Simulation summary

TaV2N3 (space group P-6m2) | MACE-MPA-0 (machine-learned potential) | lowest optical phonon frequency at Γ (imaginary shown as negative) 100.7 cm-1
anti-CdCl2-type Cs2O (space group R-3m), -1.2% biaxial strain in the (0001) plane | r2SCAN | lowest optical phonon frequency at Γ (imaginary shown as negative) 50.44 cm-1 | mean electronic dielectric constant ε∞ 4.092 | directionally averaged long-wavelength refractive index 2.023
Sn₂SSe (space group R-3m), under biaxial strain of -0.5% in the (11-20) plane | PBE | lowest optical phonon frequency at Γ (imaginary shown as negative) 14.29 cm-1
GeSi₂N₄ (space group Pm), external pressure of 5 GPa | PBE | lowest optical phonon frequency at Γ (imaginary shown as negative) 128.3 cm-1 | mean electronic dielectric constant ε∞ 4.502
YAH (yttrium orthoaluminate) | PBEsol | lowest optical phonon frequency at Γ (imaginary shown as negative) 111.9 cm-1 | mean electronic dielectric constant ε∞ 3.847 | directionally averaged long-wavelength refractive index 1.961 | Δn (ne − no) -0.046; vs measured: YAlO3 (Pnma): refractive index = 1.97 (mean index), size of the birefringence = 0.017 (single crystal, at 589 nm); YAlO3 (orthorhombic distorted perovskite (Pbnm), Pnma): electronic permittivity = 3.625 (single crystal, along b, 300 K, spectroscopic ellipsometry)
SnPbSSe (space group R3m) | r2SCAN | lowest optical phonon frequency at Γ (imaginary shown as negative) 28.04 cm-1
wurtzite magnesium oxide, uniaxial strain ∥ [1-100]: -2.4%, transverse dimensions constant | rigid-ion Morse (force field) | lowest optical phonon frequency at Γ (imaginary shown as negative) 148.4 cm-1
LiRh₂As (space group Fm-3m), external pressure of 6 GPa | r2SCAN | lowest optical phonon frequency at Γ (imaginary shown as negative) 177.2 cm-1
TiTaMo₂ (space group Pmmm) | PET-OMAD-S (machine-learned potential) | lowest optical phonon frequency at Γ (imaginary shown as negative) 136.2 cm-1
rhenium (space group P6₃/mmc), uniaxial strain ε = +3% along [0001] | PBE | lowest optical phonon frequency at Γ (imaginary shown as negative) 82.07 cm-1
tantalum phosphide (space group P-6m2), cell parameters taken from MoP | MACE-MPA-0 (machine-learned potential) | lowest optical phonon frequency at Γ (imaginary shown as negative) 318.6 cm-1
TaAs (space group I41md), -1.5% biaxial strain in the (001) plane | SevenNet-0+D3(BJ) (machine-learned potential) | lowest optical phonon frequency at Γ (imaginary shown as negative) 85.48 cm-1
NbCrP₈ (space group C2) | PET-OMat-S (machine-learned potential) | lowest optical phonon frequency at Γ (imaginary shown as negative) 125.3 cm-1
Ba2PbSnO6 (space group Fm-3m) | MACE-MPA-0 (machine-learned potential) | lowest optical phonon frequency at Γ (imaginary shown as negative) -108.0 cm-1
CaMg₅SnGeO₂ (space group Amm2) | PBEsol | lowest optical phonon frequency at Γ (imaginary shown as negative) 69.22 cm-1
WOSe (space group P-6m2) | rev-vdW-DF2 | lowest optical phonon frequency at Γ (imaginary shown as negative) 16.56 cm-1